First-principles data

formula; symmetry; case; theory; remark; highest optical phonon frequency at Γ [cm-1]; measured
Tl3ClBr2; P-6m2; +2.4% biaxial strain in the (0001) plane, other dimensions held; PET-MAD-S 1.6 (machine-learned potential); without LO-TO splitting; 129; -
AlGa2As3; Imm2; +3% uniaxial strain along [010]; DFT-PBEsol; without LO-TO splitting; 348; -
Ru2SrBaO6; Amm2; -; MACE-MPA-0 (machine-learned potential); without LO-TO splitting; 526; -
ZnCdTe2; P3m1; -; PBEsol+D3; without LO-TO splitting; 194; -
AlAgSSe; R3m; -; DFT-PBE; without LO-TO splitting; 510; -
TaAlBa2O6; P4/mmm; -; DFT-PBE; without LO-TO splitting; 675; -
Co2W; Fd-3m; -; EAM (force field); without LO-TO splitting; 435; -
Nb3SrBa2O9; P-3m1; -; SevenNet-l3i5 (machine-learned potential); without LO-TO splitting; 581; -
Al2LaGe2; P-3m1; +0.75% biaxial strain in the (0001) plane; DFT-PBE; without LO-TO splitting; 270; -
BiLiSe2; P4mm; -; PET-MAD-S 1.6 (machine-learned potential); without LO-TO splitting; 211; -
CsCl-type GaCo; -; +2% biaxial strain in the (110) plane; DFT-PBE; without LO-TO splitting; 236; -
wurtzite AlP; P63mc; +2% uniaxial strain along [1-100], other dimensions held; PET-OMAD-S (machine-learned potential); without LO-TO splitting; 422; -
NbLa3O7; Cmmm; -; SevenNet-0 (machine-learned potential); without LO-TO splitting; 637; -
rock-salt ZrN; Fm-3m; -; RPBE; without LO-TO splitting; 464; -
HfSrCl2; P-3m1; -; PET-MAD-S 1.6 (machine-learned potential); without LO-TO splitting; 190; -
GaCuS2; P4/mmm; -; PET-OMat-S (machine-learned potential); without LO-TO splitting; 279; GaCuS2 (chalcopyrite, I-42d): highest zone-centre phonon = 372 cm⁻¹ (Raman spectroscopy)
Ta2W; P-3m1; -; EAM (force field); without LO-TO splitting; 170; -
PtSi; P213; -; SevenNet-0 (machine-learned potential); without LO-TO splitting; 260; -
Pd4SrBaAs4; C2/m; -; PET-OMAD-S (machine-learned potential); without LO-TO splitting; 198; -
K3PS4; I-42m; -; PET-MAD-S 1.6+D3(BJ) (machine-learned potential); without LO-TO splitting; 536; -
NbTaP2; P3m1; -; PET-MAD-S 1.6 (machine-learned potential); without LO-TO splitting; 445; -
rock-salt InSb; Fm-3m; +0.5% uniaxial strain along [111]; DFT-PBEsol; without LO-TO splitting; 111; unstrained InSb (zincblende, F-43m): highest zone-centre phonon = 179.6 cm⁻¹ (300 K, polarized micro-Raman)
vacancy-ordered double perovskite TiCs2Cl6; -; -; DFT-PBE; without LO-TO splitting; 312; -
Cd4GeSiO8; P3m1; -; SevenNet-l3i5 (machine-learned potential); without LO-TO splitting; 864; -
LiMg; P-6m2; -; MEAM (force field); without LO-TO splitting; 229; -
Ga4AlBSb6; Cm; -; MACE-MPA-0 (machine-learned potential); without LO-TO splitting; 436; -
Sn4CoTh; Cmcm; -; PET-OMat-S (machine-learned potential); "doubtful: it relaxed to a cell whose proportions differ from the given one's by over 8%; without LO-TO splitting"; 219; -
AlGa2AsSb2; P3m1; -; PET-OMat-S (machine-learned potential); without LO-TO splitting; 307; -
Ru2NbTa; I4/mmm; -; PET-MAD-S 1.6 (machine-learned potential); "doubtful: it relaxed to a cell whose proportions differ from the given one's by over 8%; without LO-TO splitting"; 195; -
Zr2GeSiS2; P-4m2; +1.6% biaxial strain in the (001) plane; DFT-PBEsol; without LO-TO splitting; 316; -
YbMg2SbBi; P3m1; -1.5% uniaxial strain along [0001]; DFT-PBE; without LO-TO splitting; 228; -
Sn2SSe; P4/mmm; -; SevenNet-0 (machine-learned potential); without LO-TO splitting; 69; -